Computed values

r²SCAN+rVV10 gives ordered Hf0.5Ti1.5N [Amm2] a DOS near EF (about ±0.2 eV) of 0.439 states/eV per atom.
DFT-LDA gives SnPbSi [C2/m] (on the lattice of SnGeSi) a DOS near EF (about ±0.2 eV) of 0.553 states/eV per atom.
DFT (PBEsol) gives Co5Cu3 [Fmm2] a DOS near EF (about ±0.2 eV) of 0.974 states/eV per atom, a spin polarisation near the Fermi level of -67.42 % and a max. atomic spin moment ms of 1.608 Bohr magnetons.
DFT (PBEsol) predicts that In2GaPAs2 [Immm] (at 1 GPa) has a DOS near EF (about ±0.2 eV) of 0.524 states/eV per atom.
DFT (PBEsol) predicts that Na2LiBiO4 [P-6m2] (remark: doubtful) has a DOS near EF (about ±0.2 eV) of 0.288 states/eV per atom.
DFT (PBEsol) gives Ag3Cu3Sn2 [Pm] a DOS near EF (about ±0.2 eV) of 0.248 states/eV per atom.
DFT (PBE) predicts that a sheet of Cr2PbGeI2 (+1% biaxial strain in its plane) (remark: doubtful) has a DOS near EF (about ±0.2 eV) of 0.411 states/eV per atom and a spin polarisation near the Fermi level of 66.38 %.
PW91 gives NbW3TiN5 [P3m1] (on the lattice of NbW3CrN5) a DOS near EF (about ±0.2 eV) of 0.466 states/eV per atom.
r2SCAN meta-GGA predicts that ordered Sn0.125Ge0.25Si0.625 [P3m1] (-0.8% biaxial strain in the (0001) plane) has a DOS near EF (about ±0.2 eV) of 0.105 states/eV per atom, a ΔE vs. the undeformed cell of 1.811 meV atom⁻¹ and a mean in-plane stress (negative in compression) of -1.531 GPa.
rev-vdW-DF2 predicts that WReTe4 [P-6m2] (at 1.5 GPa) has a DOS near EF (about ±0.2 eV) of 0.608 states/eV per atom.
PBE+SOC gives α-titanium a DOS near EF (about ±0.2 eV) of 1.035 states/eV per atom.
rev-vdW-DF2 predicts that Pt3Cd3Ga2 [Pmm2] (+1.6% uniaxial strain along [001], other dimensions held) has a DOS near EF (about ±0.2 eV) of 0.337 states/eV per atom.
TPSS gives NiFe [Pm-3m] a DOS near EF (about ±0.2 eV) of 1.442 states/eV per atom, a ⟨vF⟩ of 2.654 10⁵ m/s, a spin polarisation near the Fermi level of -79.29 % and a max. atomic spin moment ms of 2.826 Bohr magnetons. In experiments on NiFe (alloy, Fm-3m), the ordered moment is 2.6 μB (for Fe, neutron diffuse scattering).
DFT-LDA predicts that RuCo3Si4 [R3] (-2% biaxial strain in the (0001) plane) has a DOS near EF (about ±0.2 eV) of 0.694 states/eV per atom, a spin polarisation near the Fermi level of -6.54 % and a max. atomic spin moment ms of 0.081 Bohr magnetons.
optB88-vdW predicts that Rh2NiCu [Cm] has a DOS near EF (about ±0.2 eV) of 1.413 states/eV per atom and a ⟨vF⟩ of 2.112 10⁵ m/s.
rev-vdW-DF2 gives omega-zirconium [P6/mmm] a DOS near EF (about ±0.2 eV) of 1.023 states/eV per atom and a ⟨vF⟩ of 3.281 10⁵ m/s.